Calculated properties

Calculations on MnBeSeTe (P3m1) with hybrid DFT (HSE06) yield a calculated density of 4.635 g/cm^3, an average nearest-neighbor distance of 2.428 Å, a length of lattice vector a of 4.036 Å, a length of lattice vector c of 20.61 Å and a mean distance d_avg of the 4 nearest atoms from the Mn site of 2.627 Å.

In the lab, MnS (F-43m) shows a volume of 21.95 Å³/atom (diffraction). Calculations on manganese sulfide (MnS) (R-3m, #166) with DFT (PBEsol) yield a volume per atom of 15.9 A^3/atom.

Calculations on Co5Al6 (Immm, #71) (under uniaxial strain of -0.8% in the [100] direction) with r²SCAN+rVV10 yield a N(E) within ~0.4 eV of E_F of 0.398 states/eV per atom.

Calculations on SrCaPb2Se4 (Imma, #74) with MACE-MPA-0 (machine-learned potential) yield a heat of formation of -1.29 eV per atom.